DFT results

We ran DFT-r2SCAN on S_Se in trigonal PdTeSe (space group P3m1) (1 in 9) and found that its DOS near EF (about ±0.4 eV) is 0.403 states/eV per atom.
When the (10-10) surface of wurtzite AlAs (space group P63mc) (13.9 Å film) is calculated with r²SCAN+D4, the calculated Eg^dir is 2.039 eV. As measured, bulk AlAs (zinc blende, F-43m) has a smallest direct gap of 3.03 eV (300 K).
We ran r²SCAN+rVV10 on a (11-20) slab of rhombohedral In2SiS (space group R3m) (8.5 Å film) (remark: doubtful: it includes the strain energy of another functional's geometry) and found that its surface energy σ is 0.54 J m-2.
We ran DFT (LDA) on a neutral In vacancy (next to 3 As and 3 P) in In3P2As (space group P-3m1) (24-atom cell) (remark: doubtful) and found that its DOS near EF (about ±0.4 eV) is 0.550 states/eV per atom.
We ran DFT (LDA) on a neutral C vacancy (2-fold site) in rhombohedral B4C (space group R-3m) (60-atom cell) and found that its calculated width of the largest electronic gap close to EF is 0.220 eV and its calculated electronic gap between occupied and empty levels is 0.220 eV. In experiments on undoped B4C (R-3m), the band gap is 2.09 eV (optical measurements).
We ran DFT (LDA) on the (001) surface of monoclinic HfO2 (space group P21/c) (5.3 Å film) and found that its ionization potential (IP) is 7.44 eV.
When monoclinic Mo2S3Se (space group C2/m) is calculated with DFT (LDA), the cell volume per atom is 17.7 A^3/atom.
We ran DFT-PBE on a (0 0 1) slab of tetragonal intermetallic W2Ni (space group I4/mmm) (8.3 Å film) and found that its work function Φ is 3.83 eV.
When cubic indium monotelluride (space group Fm-3m) is calculated with DFT-PBEsol, the DOS near EF (about ±0.2 eV) is 0.450 states/eV per atom.
When rhombohedral platinum telluride (PtTe) (space group R-3m) is calculated with DFT (LDA), the DOS near EF (about ±0.2 eV) is 0.489 states/eV per atom and the mean magnitude of the group velocity on the Fermi surface is 7.814 10⁵ m/s.
We ran PET-OMat-S (machine-learned potential) on Ge substituting for Ti in rutile TiO2 (space group P42/mnm) (1 in 8) and found that its substitution energy is 4.40 eV.
We ran DFT (LDA) on a (10-10) slab of trigonal scandium vanadium nitride (Sc2VN3) (space group P-3m1) (5.2 Å film) and found that its work function Φ is 3.16 eV.
When a (0 1 0) slab of monoclinic hafnium titanium silicide (HfTiSi2) (space group P21/m) (3.7 Å film) is calculated with DFT-PBEsol, the work function Φ is 4.03 eV.
When a (0001) slab of hcp palladium (9.1 Å film) is calculated with PET-OMAD-S (machine-learned potential), the surface energy σ is 1.46 J m-2. In experiments on Pd (fcc, Fm-3m), the mean surface energy is 2.1 J/m².
We ran RPBE on the (001) surface of SnF2 (space group P41212) (6.4 Å film) and found that its calculated Eg^dir is 3.201 eV.
When monoclinic BiSbS3 (space group Cm) is calculated with PET-OMat-S (machine-learned potential) (remark: doubtful: it includes the strain energy of another functional's geometry), the formation energy per atom is -0.22 eV/atom.
When orthorhombic platinum molybdenum selenide (PtMo3Se8) (space group Pmm2) is calculated with rVV10, the DOS near EF (about ±0.4 eV) is 0.364 states/eV per atom.
We ran DFT-PBE on orthorhombic Ca2Cd2SbAsI2 (space group Fmm2) and found that its vt (polycrystal) is 1.010 km/s and its ΘD (elastic) is 97.50 K.
When In3GaP4 (space group Amm2) is calculated with DFT-HSE06, the calculated electronic band gap is 1.49 eV. As measured, In0.75Ga0.25P (P63mc) has a band gap of 1.6 eV (nanostructure, 10 K, photoluminescence assigned to band-to-band emission).
When Bi_Sb (4-fold site) in tetragonal lanthanum silver antimonide (LaAgSb2) (space group P4/nmm) (12.5% Bi) is calculated with DFT-PBEsol, the DOS near EF (about ±0.4 eV) is 0.350 states/eV per atom.
We ran PBE+D3(BJ) on a (1 1 0) slab of zincblende aluminium phosphide (5.8 Å film) and found that its calculated Eg^dir is 0.595 eV. Measurements on bulk AlP (F-43m) find a smallest direct gap of 3.6 eV (298 K, at zone centre).
We ran DFT-PBEsol on beta-Ti3Au (space group Pm-3n) and found that its DOS near EF (about ±0.4 eV) is 1.079 states/eV per atom.
When a (0 1 0) slab of orthorhombic Ni2GeSi (space group Pmc21) (5.7 Å film) is calculated with DFT-PBE, the surface energy σ is 1.88 J m-2.
We ran DFT-PBEsol on rocksalt cadmium selenide and found that its unit-cell parameter a is 5.627 Å, its D_calc is 7.133 g/cc, its average nearest-neighbor distance is 2.814 Å and its minimum atomic pair distance r_min is 2.814 Å. Measurements on CdSe (P63mc) find a density of 5760 kg/m³, or 5.76 g/cm³.